First-principles data

CoSi4Ti3 (space group Pm)
functional: GGA-PBEsol
average volume per atom: 13.7 A^3/atom

Ga2InO6Sc (space group R3), ε_[1-100] = -2%, uniaxial
functional: GGA-PBEsol
average volume per atom: 10.8 A^3/atom

LiYZn6P5 (space group I4mm)
functional: LDA
average volume per atom: 16.7 A^3/atom

fluorite-type O2Sn
functional: GGA-PBE
average volume per atom: 11.3 A^3/atom
measured: O2Sn (P42/mnm): volume = 11.92 Å³/atom (diffraction)

Pb2Se3Sn (space group P-3m1)
functional: GGA-PBE
average volume per atom: 29.2 A^3/atom

PbFCl-type BaClF
functional: PBEsol+D3
average volume per atom: 22.3 A^3/atom
measured: volume = 23.25 Å³/atom (diffraction)

CdKSb (space group P4/nmm), under biaxial strain of -3% in the (001) plane
functional: GGA-PBEsol
average volume per atom: 30.1 A^3/atom

Hf2GeSiO8 (space group I-4), -1.5% biaxial strain in the (110) plane
functional: GGA-PBE
average volume per atom: 10.0 A^3/atom